| formula | symmetry | system | method | remark | result | lab value |
|---|---|---|---|---|---|---|
| Fe2Se2S | C2 | - | v2-sregTM | - | N(E) within ~0.4 eV of E$_{F}$ 0.734 states/eV per atom | - |
| TiNb$_{7}$ | I4/mmm, No. 139 | (100) surface, 6.9 Å thick layer | r²SCAN+SOC | - | WF 4.68 eV | - |
| Heusler Co$_{2}$FeSi | - | - | r²SCAN+rVV10 | - | N(E) within ~0.4 eV of E$_{F}$ 0.319 states/eV per atom; spin polarization near the Fermi level -13.68 %; maximum atom-resolved spin moment 3.115 μ_B | ordered moment 2.6 μB (L2_1 full Heusler, for Fe, 300 K, XMCD at L2) |
| Na$_{2}$TiNi$_{2}$S$_{4}$ | C2/m, No. 12 | (010) surface, 7.0 Å thick layer | DFT (r2SCAN) | - | N(E) within ~0.2 eV of E$_{F}$ 0.700 states/eV per atom | - |
| WOF$_{3}$ | - | isolated sheet | DFT (r2SCAN) | - | WF 5.53 eV | - |
| Ir2Ni8Zn | C2/m | Pt substituting for Ir, 1 in 6 | HSE03 | - | N(E) within ~0.4 eV of E$_{F}$ 0.877 states/eV per atom | - |
| LuHCl | - | C$_{H}$ in a sheet, 1 of 8 replaced | hybrid DFT (HSE06) | doubtful: the run may have ended in a false, metastable or unconverged electronic or spin state | electron affinity (EA) 3.60 eV | - |
| GeSb$_{3}$ | R$\bar{3}$m, No. 166 | - | LDA (VWN) | - | N(E) within ~0.4 eV of E$_{F}$ 0.369 states/eV per atom | - |
| LaCo$_{2}$Zn$_{5}$ | - | (010) surface slab, ≈7-Å-thick layer, indices in the ordered crystal's lattice basis | HSEsol | doubtful | WF 3.99 eV | - |
| BeHg$_{2}$Te$_{3}$ | Cmc2$_{1}$, No. 36 | (100) surface, 6.5 Å thick layer | HISS | - | calculated smallest direct gap 2.337 eV | - |
| BaSr5In2Ga2Sn4 | C2 | - | MACE-MPA-0 (machine-learned potential) | - | volume per atom 33.4 A^3/atom | - |
| Ag$_{3}$Al$_{5}$ | P2/m, No. 10 | Ag$_{Al}^{×}$ (next to 3 Ag and 9 Al), supercell size: 32 atoms | DFT (PBEsol) | - | N(E) within ~0.4 eV of E$_{F}$ 0.308 states/eV per atom | - |
| ordered Mg$_{0.25}$Zn$_{0.5}$Hg$_{0.25}$S$_{0.25}$Te$_{0.75}$ | Amm2, No. 38 | - | PBEsol+D3 | - | heat of formation -0.39 eV/atom | - |
| Heusler MnCo$_{2}$Ge | - | Al$_{Mn}$, 12.5% Al substitution | DFT (r2SCAN) | - | N(E) within ~0.4 eV of E$_{F}$ 0.371 states/eV per atom; spin polarization near the Fermi level 52.94 %; M$_{tot}$ per cell 36.3 μ_B; maximum atom-resolved spin moment 3.284 μ_B | - |
| ordered Ga$_{0.75}$Al$_{0.25}$P | I2$_{1}$2$_{1}$2$_{1}$, No. 24 | In$_{Al}$, 1 of 4 replaced | PET-OMat-S (machine-learned potential) | - | substitution energy 0.95 eV | - |
| YZrSe$_{3}$ | P$\bar{1}$, No. 2 | V$_{Zr}^{×}$, supercell size: 30 atoms | DFT (r2SCAN) | - | N(E) within ~0.4 eV of E$_{F}$ 0.267 states/eV per atom | - |
| TiPdSi | P$\bar{6}$2m, No. 189 | - | DFT (r2SCAN) | - | volume per atom 14.8 A^3/atom | - |
| Na$_{2}$AgAsS$_{4}$ | I$\bar{4}$, No. 82 | (100) surface, 10.5 Å thick layer | TASK | - | ionization potential (IP) 5.81 eV | - |
| Mo$_{6}$C$_{2}$AsP | Amm2, No. 38 | - | DFT (r2SCAN) | doubtful: the cell and its end members may not have kept one structure | ΔH$_{mix}$ relative to Mo$_{3}$CAs (Cmcm) and Mo$_{3}$CP (Cmcm) 7.915 meV/atom | - |
| ScBr$_{2}$I | C2/m, No. 12 | isolated sheet, 2 ML | DFT (LDA) | - | ionization potential (IP) 6.78 eV | - |
| In3GaP2As2 | R3m | - | hybrid DFT (HSE06) | - | calculated width of the largest electronic gap close to E$_{F}$ 0.686 eV; calculated HOMO-LUMO energy gap ΔE$_{HL}$ 0.686 eV | - |
| Ba4PtP | C2/c | - | DFT (PBEsol) | - | frequency of the lowest Γ-point optical mode (negative values denote imaginary frequencies) 29.97 1/cm | - |
| spinel manganese gallate | - | - | BEEF-vdW | not the ground state | volume per atom 11.3 A^3/atom | - |
| MoIr$_{3}$O$_{8}$ | R$\bar{3}$, No. 148 | F$_{O}$ (next to 3 Ir), 1 of 16 replaced | DFT (LDA) | - | substitution energy 0.70 eV | - |